DFT results

At the r²SCAN level, SrCu [No. 166] (biaxially strained by -0.75% in the (0001) plane) shows a length of lattice vector a of 4.261 Å, a lattice parameter c of 23.55 Å, a density ρ of 4.067 g cm⁻³, a mean NN distance of 2.823 Å, a minimum first-shell distance around Sr of 3.185 Å and a maximum first-shell bond length around strontium of 3.190 Å. At the r²SCAN level, Ni7Pd9 [No. 139] (remark: doubtful: the run may have ended in a false, metastable or unconverged electronic or spin state) shows a length of lattice vector a of 7.703 Å and a lattice parameter c of 7.130 Å. According to r²SCAN, alpha-Zn3P2 [No. 137] (-2.4% uniaxial strain parallel to [001]) has a length of lattice vector a of 8.097 Å, a lattice parameter c of 11.04 Å, a density ρ of 4.736 g cm⁻³, a mean NN distance of 2.338 Å, a minimum first-shell distance around P of 2.310 Å and a maximum first-shell bond length around phosphorus of 2.576 Å. Measurements on unstrained Zn3P2 (D5_9, P42/nmc) find a = 8.089, c = 11.407 Å. Measurements on unstrained Zn3P2 (tetragonal D5_9 type, P42/nmc) find a density of 4.55 g/cm³. According to GGA-PBEsol, CdVF6 [No. 225] (non-spin-polarized) has a length of lattice vector a of 8.097 Å, a density ρ of 3.471 g cm⁻³ and a mean NN distance of 1.886 Å. According to r²SCAN, Ni3Ti-type TiPt3 (biaxially strained by +0.5% in the (10-10) plane) has a length of lattice vector a of 5.546 Å, a lattice parameter c of 9.092 Å, a density ρ of 17.29 g cm⁻³, a mean NN distance of 2.771 Å, a minimum first-shell distance around Ti of 2.773 Å and a maximum first-shell bond length around titanium of 2.792 Å. In the lab, unstrained TiPt3 (D0_24, P63/mmc) shows a = 5.52, c = 9.019 Å. According to HSE06+D3, InSeCl7 [P1] has a length of lattice vector a of 6.578 Å, a cell length b of 8.513 Å, a lattice parameter c of 10.18 Å, a density ρ of 2.668 g cm⁻³, a mean NN distance of 2.264 Å and a minimum first-shell distance around In of 2.325 Å. According to r²SCAN, Zr8W [No. 139] (biaxially strained by -0.5% in the (001) plane) has a length of lattice vector a of 10.78 Å, a lattice parameter c of 3.426 Å, a density ρ of 7.617 g cm⁻³, a mean NN distance of 2.967 Å, a minimum first-shell distance around Zr of 2.887 Å and a maximum first-shell bond length around zirconium of 3.751 Å. At the HSE06+D3 level, CS2 [No. 136] (at p = 3 GPa) shows a length of lattice vector a of 4.843 Å, a lattice parameter c of 5.610 Å, a density ρ of 1.921 g cm⁻³, a mean NN distance of 1.536 Å, a minimum first-shell distance around C of 1.536 Å and a maximum first-shell bond length around carbon of 1.536 Å. Experiment gives CS2 (phase not stated) at ambient pressure a density of 1.5539 g/cm³ (157.5 K). According to r2SCAN+D3(BJ), C4H6O2S2 [P-1] (remark: doubtful: two programs disagree under rVV10) has a length of lattice vector a of 5.201 Å. Measurements on it find a = 5.291, b = 5.784, c = 10.625 Å (single crystal, 153 K, single-crystal X-ray diffraction, on the paper's own axes). At the r2SCAN+rVV10 level, Ti2ZrSe2Te4 [P3m1] (-0.8% biaxial strain in the (0001) plane) shows a length of lattice vector a of 3.694 Å, a lattice parameter c of 20.92 Å, a density ρ of 5.745 g cm⁻³, a mean NN distance of 2.759 Å, a minimum first-shell distance around Ti of 2.630 Å and a maximum first-shell bond length around titanium of 2.778 Å. According to r²SCAN, niccolite (NiAs) (biaxially strained by +1.5% in the (0001) plane) has a length of lattice vector a of 3.656 Å, a lattice parameter c of 4.948 Å, a density ρ of 7.748 g cm⁻³, a mean NN distance of 2.446 Å, a minimum first-shell distance around As of 2.446 Å and a maximum first-shell bond length around arsenic of 2.446 Å. Experiment gives unstrained NiAs (NiAs type, P63/mmc) a = 3.6, c = 5 Å. Experiment gives unstrained NiAs (niccolite, P63/mmc) a density of 7.775 g/cm³ (298 K). According to r²SCAN, Zr2PtNiSi4 [No. 36] (biaxially strained by +0.75% in the (001) plane) has a length of lattice vector a of 6.096 Å, a cell length b of 13.88 Å, a lattice parameter c of 6.016 Å, a density ρ of 7.158 g cm⁻³, a mean NN distance of 2.486 Å and a minimum first-shell distance around Si of 2.378 Å. At the GGA-PBEsol level, UPd2Si2 [No. 139] shows a length of lattice vector a of 3.996 Å, a lattice parameter c of 10.25 Å, a density ρ of 10.29 g cm⁻³ and a mean NN distance of 2.505 Å. When it is measured, a = 4.097, c = 10.046 Å (ThCr2Si2 type). According to GGA-PBEsol, AgSn2Bi [P21/m] has a length of lattice vector a of 4.191 Å, a cell length b of 8.621 Å, a lattice parameter c of 5.851 Å, a density ρ of 9.213 g cm⁻³, a mean NN distance of 2.962 Å and a conventional-cell β of 109.1 deg. At the r²SCAN level, Ta2WB6 [No. 166] (+2% uniaxial strain parallel to [11-20]) shows a length of lattice vector a of 5.322 Å, a lattice parameter c of 9.935 Å, a density ρ of 12.35 g cm⁻³, a mean NN distance of 1.969 Å, a minimum first-shell distance around W of 2.421 Å and a maximum first-shell bond length around tungsten of 2.442 Å. According to r²SCAN, CoAuCu4Sn6 [P-3m1] has a length of lattice vector a of 4.114 Å, a lattice parameter c of 15.47 Å, a density ρ of 8.953 g cm⁻³, a mean NN distance of 2.598 Å, a minimum first-shell distance around Cu of 2.482 Å and a maximum first-shell bond length around copper of 2.742 Å. At the GGA-PBEsol level, Cs2NaFeBr6 [No. 225] (remark: not the ground state) shows a length of lattice vector a of 10.82 Å, a density ρ of 4.321 g cm⁻³ and a mean NN distance of 2.826 Å. At the HSE06+D3 level, Hf4ZrSSe9 [No. 8] shows a length of lattice vector a of 32.30 Å, a cell length b of 3.737 Å, a lattice parameter c of 6.305 Å, a density ρ of 6.755 g cm⁻³, a mean NN distance of 2.633 Å and a conventional-cell β of 90.16 deg. At the r²SCAN level, Ti3HfCN3 [No. 123] (+3% uniaxial strain parallel to [110]) shows a length of lattice vector a of 4.384 Å, a lattice parameter c of 4.351 Å, a density ρ of 7.473 g cm⁻³, a mean NN distance of 2.175 Å, a minimum first-shell distance around Hf of 2.175 Å and a maximum first-shell bond length around hafnium of 2.192 Å. According to r²SCAN, MgTiRh4Zn2 [P4/mmm] (P4/mmm order with 67% unlike pairs) has a length of lattice vector a of 4.235 Å, a lattice parameter c of 6.172 Å, a density ρ of 9.218 g cm⁻³ and a mean NN distance of 2.611 Å. At the r²SCAN level, RbCuMnTe2 [I-4m2] shows a length of lattice vector a of 4.365 Å, a lattice parameter c of 15.39 Å, a density ρ of 5.202 g cm⁻³ and a mean NN distance of 2.937 Å. According to GGA-PBEsol, Fe4Al [No. 87] has a length of lattice vector a of 5.478 Å, a lattice parameter c of 3.821 Å, a density ρ of 7.253 g cm⁻³ and a mean NN distance of 2.427 Å. According to r²SCAN, Sc3RhCo2 [No. 139] (at p = 1.5 GPa) has a length of lattice vector a of 4.470 Å, a lattice parameter c of 18.96 Å, a density ρ of 6.235 g cm⁻³, a mean NN distance of 2.730 Å, a minimum first-shell distance around Co of 2.719 Å and a maximum first-shell bond length around cobalt of 2.748 Å. According to r²SCAN, CaCu4In [No. 216] (at p = 6 GPa) has a length of lattice vector a of 7.067 Å, a density ρ of 7.699 g cm⁻³, a mean NN distance of 2.633 Å, a minimum first-shell distance around In of 2.928 Å, a maximum first-shell bond length around indium of 3.060 Å and a ΔV/V_0 of -5.304 %. At the r2SCAN+D3(BJ) level, TiSe2 [No. 160] (at p = 0.5 GPa) shows a length of lattice vector a of 3.476 Å, a density ρ of 5.247 g cm⁻³, a mean NN distance of 2.563 Å and an average distance from the Ti site to its 6 nearest neighbors of 2.564 Å. In the lab, TiSe2 (hexagonal, P-3m1) at ambient pressure shows a density of 5.26 g/cm³. According to GGA-PBEsol, InGeP [No. 186] has a length of lattice vector a of 3.655 Å, a density ρ of 5.747 g cm⁻³, a mean NN distance of 2.597 Å and a maximum first-shell bond length around indium of 3.076 Å. At the r²SCAN level, LaCoGa6 [No. 123] shows a length of lattice vector a of 4.230 Å, a lattice parameter c of 8.008 Å, a density ρ of 7.142 g cm⁻³ and a mean NN distance of 2.554 Å. At the r²SCAN level, Mo2RhNi [No. 59] (biaxially strained by +0.75% in the (001) plane) shows a length of lattice vector a of 4.386 Å, a cell length b of 5.348 Å, a lattice parameter c of 4.731 Å, a density ρ of 10.58 g cm⁻³, a mean NN distance of 2.642 Å and a minimum first-shell distance around Rh of 2.674 Å. At the HSE level, Ga5Al2Sb7 [No. 119] (+2.4% uniaxial strain parallel to [001]) shows a length of lattice vector a of 4.318 Å, a lattice parameter c of 43.98 Å, a density ρ of 5.082 g cm⁻³, a mean NN distance of 2.669 Å, a minimum first-shell distance around Sb of 2.667 Å and a maximum first-shell bond length around antimony of 2.678 Å. According to r²SCAN, Pt5InGe [No. 123] (biaxially strained by +1.5% in the (001) plane) has a length of lattice vector a of 4.051 Å, a lattice parameter c of 7.058 Å, a density ρ of 16.67 g cm⁻³, a mean NN distance of 2.621 Å, a minimum first-shell distance around In of 2.861 Å and a maximum first-shell bond length around indium of 2.865 Å. At the HSE level, AgInSnTe4 [No. 82] shows a length of lattice vector a of 6.318 Å, a lattice parameter c of 12.33 Å, a density ρ of 5.748 g cm⁻³ and a mean NN distance of 2.785 Å. According to r²SCAN, Fe5Sn7 [No. 107] has a length of lattice vector a of 8.509 Å, a lattice parameter c of 6.545 Å, a density ρ of 7.780 g cm⁻³ and a mean NN distance of 2.628 Å.